[DFT (r2SCAN)] TiVCo2Bi2 [P-4m2, tetragonal], fixed TiVCo2Sb2 cell (remark: without LO-TO splitting): top zone-centre optical mode = 283 cm-1
[DFT-PBEsol] SrAu2Al2 [I4/mmm, tetragonal]: electron-phonon resistivity at 300 K = 15.9 μΩ-cm
[vdW-DF-cx] Mo3S2Se2Te2 [P3m1] (remark: doubtful: it includes the strain energy of another functional's geometry): formation enthalpy = -0.44 eV atom⁻¹
[DFT (r2SCAN)] MgZnTe2 [Pmn2_1, orthorhombic] (remark: without LO-TO splitting): top zone-centre optical mode = 269 cm-1
[DFT-PBEsol] Ge-III, (001) plane strained biaxially by +3%: atomic volume = 21.3 Å3/atom; vs lab value: unstrained Ge (P43212): volume = 20.45 Å³/atom (diffraction)
[DFT (r2SCAN)] Sc3YAl2N6 [P-3m1, trigonal]: single-crystal elastic constant C13 = 93.32 GPa, single-crystal elastic constant C33 = 478.8 GPa, single-crystal elastic constant C44 = 139.8 GPa, Poisson's ratio (Hill) = 0.234, longitudinal wave velocity of the polycrystalline aggregate = 9.351 km s⁻¹, speed of sound (shear waves, polycrystal) = 5.513 km s⁻¹
[DFT-PBEsol] LaZn2Sb [P4/mmm, tetragonal]: compression modulus = 61 GPa
[DFT (r2SCAN)] KOsF6 [R-3m] (remark: doubtful): directionally averaged hole effective mass (harmonic mean) = 5.776 mₑ